DFT results

Crystal; Symmetry; Case; experiment; Theory; Remark; Result
YSc2AlO6; No. 146; neutral missing Al atom, simulation box of 40 atoms; -; HSE06; -; "calculated widest band gap in the vicinity of the Fermi level 3.965 eV; calculated E_gap (HOMO-LUMO) 1.544 eV; total spin magnetic moment of the cell 3 μB; largest on-site spin moment 0.772 μB"
Rb4SSe; P4/mmm; -; -; DD-r2SCANH; -; "calculated widest band gap in the vicinity of the Fermi level 4.041 eV; calculated E_gap (HOMO-LUMO) 4.041 eV"
Li2MgMnF6; R3; neutral Mn-on-Mg antisite, 40-atom cell; -; HSE06; -; "calculated widest band gap in the vicinity of the Fermi level 5.328 eV; calculated E_gap (HOMO-LUMO) 5.328 eV; total spin magnetic moment of the cell 25 μB; largest on-site spin moment 4.423 μB"
Ruddlesden–Popper Sr3Ti2O7; I4/mmm; Rb substituting for Sr (12-fold site), 1 in 6; undoped Sr3Ti2O7 (layered perovskite, I4/mmm): band gap = 3.2 eV; HSE06; -; "calculated widest band gap in the vicinity of the Fermi level 2.651 eV; calculated E_gap (HOMO-LUMO) 0.000 eV; total spin magnetic moment of the cell 1 μB; largest on-site spin moment 0.414 μB"
In3GaTeS3; Pm; -; -; r2SCANh; -; "calculated widest band gap in the vicinity of the Fermi level 1.889 eV; calculated E_gap (HOMO-LUMO) 1.889 eV"
reidite (zirconium silicate); No. 88; vanadium-on-Si substitution, substituted fraction x = 1/4; undoped ZrSiO4 (amorphous): band gap = 6.0 eV; r²SCAN; doubtful; calculated widest band gap in the vicinity of the Fermi level 1.815 eV
Cd5HgTe6; R3; -; -; HSE06; -; "calculated widest band gap in the vicinity of the Fermi level 1.232 eV; calculated E_gap (HOMO-LUMO) 1.232 eV"
ordered Hg0.5Zn0.5S0.75Se0.25; No. 8; -; -; HSE06; -; "calculated widest band gap in the vicinity of the Fermi level 1.376 eV; calculated E_gap (HOMO-LUMO) 1.376 eV"
Rb2CaZn2Se4; No. 12; neutral Zn self-interstitial, simulation box of 36 atoms; -; GW (G0W0@PBEsol); -; "calculated widest band gap in the vicinity of the Fermi level 2.215 eV; calculated E_gap (HOMO-LUMO) 2.215 eV"
Cd3Zn3S4Se2; No. 1; neutral missing Cd atom (next to 2 S and 2 Se), simulation box of 36 atoms; -; r2SCAN+rVV10; doubtful: the moment doesn't fit the electron count, so bands are partly filled on this k-mesh; "calculated widest band gap in the vicinity of the Fermi level 1.532 eV; calculated E_gap (HOMO-LUMO) 0.000 eV"
Co4B6O13; I-43m; Fe substituting for Co, 1 in 8; -; HSE06; "not the ground state; doubtful"; calculated widest band gap in the vicinity of the Fermi level 2.353 eV
MgTiNi2Sb2; No. 122; Te-on-Sb substitution, with 25% tellurium; undoped MgTiNi2Sb2 (alloy, F-43m): band gap = 0.22 eV (thermal activation of electrical conductivity); MGGAC; -; "calculated widest band gap in the vicinity of the Fermi level 0.352 eV; calculated E_gap (HOMO-LUMO) 0.000 eV"